Calculated properties

| Formula | Space group | Case | Functional | Volume [Å³/atom] | lab value |
|---|---|---|---|---|---|
| GaCa₃N | Pm3̄m, cubic | - | r2SCAN+D3(BJ) | 22.6 | - |
| Al₄Ga₂N₅P | P3m1, trigonal | ε_biax = +0.75% in the (112̄0) plane | r²SCAN | 12.2 | - |
| AgPdSc | I4mm, tetragonal | - | r²SCAN | 17.6 | - |
| NaCsS | P4/nmm, tetragonal | - | GGA-PBEsol | 29.2 | volume 30.43 Å³/atom (diffraction) |
| SnAu₂ | I4/mcm, tetragonal | - | LDA | 20.4 | - |
| ordered In₀.₂Ga₀.₂Al₀.₆Sb | Imm2, orthorhombic | - | r2SCAN+SOC | 30.4 | - |
| Ga₂AlAg₃O₆ | C2/m, monoclinic | - | GGA-PBEsol | 10.9 | - |
| Al6Si5 | R-3c | - | MACE-MPA-0 (machine-learned potential) | 19.3 | - |
| Lu6NbO12 | R-3 | - | GGA-PBEsol | 12.6 | - |
| barium sulphide | R3m, rhombohedral | - | r²SCAN | 32.9 | BaS (Fm-3m): volume 32.58 Å³/atom (diffraction) |
| CaKP | P4/nmm, tetragonal | - | PET-MAD-S 1.6 (machine-learned potential) | 31.2 | - |
| AlMgCa | Imma, orthorhombic | - | SevenNet-0 (machine-learned potential) | 24.4 | - |
| Sr₄As₂N | I4/mmm, tetragonal | - | GGA-PBEsol | 27.4 | - |
| CuNiSr₂Sb₂ | P6̄m2, hexagonal | - | SevenNet-l3i5 (machine-learned potential) | 25.8 | - |
| Cd₂RbBO₃Cl₂ | R32, rhombohedral | - | HSE | 25.9 | - |
| ordered SrCaMgAs₀.₅P₁.₅ | Cm, monoclinic | - | GGA-PBEsol | 24.5 | - |
| ordered Mg₀.₆Zn₀.₂Cd₀.₂ | Imm2, orthorhombic | under 2 GPa pressure | HSEsol | 19.9 | - |
| In₃Ru | P4₂/mnm, tetragonal | ε_biax = +2.4% in the (110) plane | r²SCAN | 23.2 | - |
| ThK₂Br₆ | P3̄1m, trigonal | +1% uniaxial strain parallel to [112̄0] | HSE06+D3(BJ) | 37.8 | - |
| Ca₂S₃O₃ | C2, monoclinic | - | BEEF-vdW | 18.2 | - |
| ordered Ru₂NiAl₁.₅Ga₁.₅ | I4/mmm, tetragonal | - | r²SCAN | 12.9 | - |
| Sn₃Mg₂S₃Se₂ | R3̄m, rhombohedral | - | GGA-PBEsol | 22.5 | - |
| La4Ti2MgZnN2 | I4/mmm | - | HISS | 23.4 | - |
| Be₃CdSe₃Te | R3m, rhombohedral | - | revTPSS | 21.3 | - |